First-principles data

RPBE gives ordered Ba0.6Sr0.4TiO3 (space group C2/m) a lattice constant a of 17.056 Å, a lattice constant b of 5.690 Å, a lattice constant c of 6.970 Å and a cell angle β of 105.80 degrees.

HSE06+D3 gives BaIn2O4 (space group P21/c) a lattice constant a of 10.311 Å, a lattice constant b of 5.789 Å, a lattice constant c of 14.312 Å and a cell angle β of 109.97 degrees.

PBE0 predicts that cubic Laves phase GdFe2 has a lattice constant a of 7.531 Å. In experiments on it, a = 7.394 Å (MgCu2 type).

revPBE gives D03 Fe3Ga a volume of 12.3 Å³ per atom. As measured, Fe3Ga (Pm-3m) has a volume of 12.45 Å³/atom (diffraction).

DFT-r2SCAN predicts that antiperovskite MgNi3C has a net magnetic moment of 0.11 μB per atom.

DFT-HSE06 gives BaHgS2 (space group Pmc21) a lattice constant a of 4.241 Å, a lattice constant b of 14.502 Å and a lattice constant c of 7.404 Å. When it is measured, a = 4.217, b = 14.409, c = 7.335 Å (296 K, diffraction, on the paper's own axes).

revPBE+D3 predicts that MgAl2O4 spinel (space group Fd-3m) (remark: the highest of several) has a LO phonon at Γ of 838 cm⁻¹.

vdW-DF2 predicts that pseudowollastonite-type strontium metasilicate has a formation energy of -3.26 eV per atom. In the lab, it shows a formation enthalpy of -1633.9 kJ/mol (298 K).

revPBE+D3 predicts that lead chlorophosphate (space group P63/m) has a static dielectric constant of 46.7. Experiment gives it a static permittivity of 47.5 (pyromorphite, at 75 cm wavelength (about 400 MHz)).

rVV10 predicts that α-Sn (space group Fd-3m) has a bulk modulus of 35 GPa. Experiment gives Sn (Fd-3m) a bulk modulus of 42.6 GPa (α (diamond cubic)).

BEEF-vdW gives B1 chromium nitride (remark: in its own antiferromagnetic order) a net magnetic moment of 0.00 μB per atom.

optB88-vdW predicts that Cs2CdSn3Se8 (space group P212121) has a formation energy of -0.68 eV per atom.

DFT-PBE predicts that In4(P2S6)3 (space group P21/c) has a theoretical least direct gap of 1.43 eV.

LAK gives CsTmZnTe3 (space group Cmcm) a formation energy of -1.22 eV per atom.

BLYP predicts that C14 YOs2 (space group P63/mmc) has a volume of 18.9 Å³ per atom.

vdW-DF3-opt2 predicts that rock-salt EuTe (space group Fm-3m) has a lattice constant a of 6.447 Å. In experiments on it, a = 6.6 Å (NaCl type, 298 K).

AM05 gives L12 LaPd3 a formation energy of -0.78 eV per atom.

DFT-PBE gives Cs2ZnGe3Te8 (space group P212121) a formation energy of -0.42 eV per atom.

DFT-r2SCAN gives orthorhombic ZnSb (space group Pbca) a bulk modulus of 55 GPa. Experimentally, it has a bulk modulus of 54.75 GPa (single crystal, 300 K, Hill average of ultrasonic elastic constants).

QSGW gives chalcopyrite cadmium tin phosphide (at the r2SCAN+rVV10 geometry) a theoretical band gap of 1.32 eV. In experiments on CdSnP2 (I-42d), the band gap is 1.17 eV (chalcopyrite).

optB86b-vdW gives ytterbium hexaboride (space group Pm-3m) a net magnetic moment of 0.00 μB per atom.

DFT-HSE06 gives cubic Y2O3 (space group Ia-3) a formation energy of -3.72 eV per atom. Experimentally, Y2O3 (Ia-3) has a formation enthalpy of -1905.3 kJ/mol (298 K).

B3LYP gives NaVSi2O6 (space group C2/c) a volume of 11.0 Å³ per atom. In the lab, it shows a volume of 10.70 Å³/atom (diffraction).

revPBE+D3 gives β-magnesium silicide an elastic constant C33 of 129 GPa, an elastic constant C44 of 52.0 GPa and an elastic constant C66 of 52.0 GPa. Experiment gives Mg2Si (Fm-3m) a C44 of 46 GPa.